DFT results

Yb$_{4}$Bi$_{3}$ in I$\bar{4}$3d, (310) facet by RPBE (remark: relaxed again to a volume 9% larger than its try's) => E$_{ads}$(N) from RPBE 0.11 eV
SrCu$_{2}$GeS$_{4}$ in I$\bar{4}$2m by HSE06 => calculated minimum direct band gap 2.01 eV
ordered In$_{0.5}$Al$_{0.5}$P in P$\bar{4}$m2 by r²SCAN => mean atomic volume 22.9 Å3/atom
BiSbTe$_{3}$ in R3m by HSE06 => calculated minimum direct band gap 0.43 eV
Pr$_{2}$CuGa$_{3}$ in P6/mmm by r²SCAN => mean atomic volume 22.3 Å3/atom
CdAlSbTe in R3m, (11-20) surface by r²SCAN => semi-local DFT electron affinity (EA) 3.72 eV, ionisation potential from a semi-local functional 5.18 eV
BaPt$_{2}$Ga$_{2}$ in P2$_{1}$/c, (110) facet by r²SCAN => E$_{ads}$(H) from r2SCAN -0.36 eV, E$_{ads}$(S) from r2SCAN -1.698 eV, r2SCAN adsorption energy of H relative to that of S 1.34 eV
ordered ZnSe$_{0.75}$S$_{0.25}$ in P$\bar{4}$3m, interstitial Ni by the study of a defect in DD-RSH-CAM (with r2SCAN's lattice and size correction) => min(E$_{T}$ − E$_{V}$, E$_{C}$ − E$_{T}$) for the deepest defect level in DD-RSH-CAM 1.44 eV
Pd$_{7}$Ga$_{3}$ in C2/m, neutral Pd vacancy by r²SCAN => change in net spin moment caused by a single vacancy 0.00 μ_B
Zr4Ga3Ge in Imm2 by r²SCAN => calculated density 7.04 g/cm^3, decomposition energy (negative if stable) 1 meV per atom, atomisation energy per atom 5.18 eV per atom, total density of states (TDOS) at E$_{F}$ 0.49 per eV per atom
Sb$_{3}$AsS$_{6}$ in Pmc2$_{1}$ by r2SCAN+D4 => mean atomic volume 24.2 Å3/atom
WFeB in Pnma, (101) facet by r²SCAN => E$_{vac}$ − E$_{F}$ 4.53 eV
In3GaSb4 in I-42m, (110) surface by r²SCAN => ΔE$_{ads}$ of undissociated H$_{2}$O at the r²SCAN level -0.56 eV
Sm$_{16}$IrZn$_{7}$Sb$_{32}$ in I$\bar{4}$2m by r2SCAN+rVV10 (remark: 4f moments left out) => magnetic moment per atom 0.00 μ_B/atom
lutetium orthovanadate in C2/m by HSE06 => mean atomic volume 14.6 Å3/atom [experimental value: LuVO4 (I41/amd): volume = 12.80 Å³/atom (298 K, diffraction)]
wolframite indium tantalate in P2/c by a search for hops corrected in HSE06 (with a learned potential, which alone relaxed some or all structures) => E$_{m}$(V_O) for 3D percolation (HSE06) 1.83 eV
RbSr$_{2}$BiO$_{5}$ in Pnma by r²SCAN => calculated E$_{g}$ 1.62 eV
LuFe$_{2}$BC in Cmcm, (110) facet by r²SCAN => surface energy σ 2.51 J/m^2
Sr$_{2}$AlO$_{3}$F in P4/nmm by r2SCAN+U ΔSCF, scaled to measurement => estimated position of the lowest-energy 4f–5d absorption of trivalent cerium 3.58 eV
CuBe$_{2}$GaS$_{4}$ in I$\bar{4}$ by r²SCAN => calculated density 3.55 g/cm^3, atomisation energy per atom 4.22 eV per atom
Sr$_{2}$Pd$_{6}$Ge in C2/m by revTPSS => mean atomic volume 18.6 Å3/atom
HoCoC in P42/mmc, (110) surface by r²SCAN => E$_{vac}$ − E$_{F}$ 3.52 eV
BaTeF$_{6}$ in Fdd2 by r2SCAN+rVV10 => heat of formation -3.07 eV per atom
rubidium barium phosphate in Pnma, neutral Ba vacancy, Ba-rich conditions by r²SCAN => E$_{form}$ 10.57 eV